Computed values

PET-OMat-S (machine-learned potential) predicts that RbZrBr3 (P63/mmc) has a cell volume per atom of 33 Å^3/atom. DFT (PBEsol) gives NiSn4 (Ccce) a cell volume per atom of 22 Å^3/atom. DFT (LDA) gives Bi2SbSe3 (P-3m1) a cell volume per atom of 26 Å^3/atom. DFT (PBEsol) gives quaternary Heusler CrFeCoGa (remark: doubtful) a cell volume per atom of 12 Å^3/atom. GFN1-xTB (tight binding) predicts that Pb5SnSe6 (P2/m) (-0.8% biaxial strain in the (010) plane) has a cell volume per atom of 25 Å^3/atom. MACE-MPA-0 (machine-learned potential) predicts that Cr2WMoN4 (P3m1) (P3m1 order with 4% unlike pairs) has a cell volume per atom of 9 Å^3/atom. PET-OMAD-S+D3(BJ) (machine-learned potential) predicts that rutile (titania) has a cell volume per atom of 10 Å^3/atom. Experimentally, TiO2 (P42/mnm) has a volume of 10.40 Å³/atom (diffraction). revPBE predicts that TiSi3O8 (P2/m) has a cell volume per atom of 9 Å^3/atom.